Simulation summary

monoclinic SnPtS4 (tin platinum sulfide) in P2/m, No. 10 was studied in vdW-DF-cx, where its calculated direct gap E_g,dir equals 0.851 eV. Within PBE, tetragonal SrIBr in P4/nmm, No. 129 (under 1.5 GPa pressure) is found to have a calculated direct gap E_g,dir of 3.170 eV. Measurements on SrIBr (Pnma) at ambient pressure find an optical gap of 5.7 eV (78 K). YScAl2O6 in P-3m1 (on the lattice of YLuAl2O6) was studied in mBJ, where its calculated direct gap E_g,dir equals 5.465 eV. Within PBE, NaBiTi2O6 in C2/m is found to have a calculated direct gap E_g,dir of 2.915 eV. Measurements on Bi0.5Na0.5TiO3 (rhombohedral perovskite, R3c) find a band gap of 3.07 eV (powder, UV-vis absorption). YLuZr2O7 in Imma (on the lattice of LaLuZr2O7) was studied in r2SCAN0, where its calculated direct gap E_g,dir equals 5.337 eV. Within HSE06@PBE, rhombohedral Li2TaNbO6 (lithium tantalum niobium oxide) in R-3, No. 148 (ε_biax = +1% in the (10-10) plane) is found to have a calculated direct gap E_g,dir of 4.806 eV. hexagonal K5NaS3 (potassium sodium sulfide) in P-62m, No. 189 was studied in HSE03, where its calculated direct gap E_g,dir equals 2.083 eV. Within PBE, brownmillerite-type Sr2In2O5 (ε = +1.6% along [100], all other strain components zero) is found to have a calculated direct gap E_g,dir of 0.976 eV.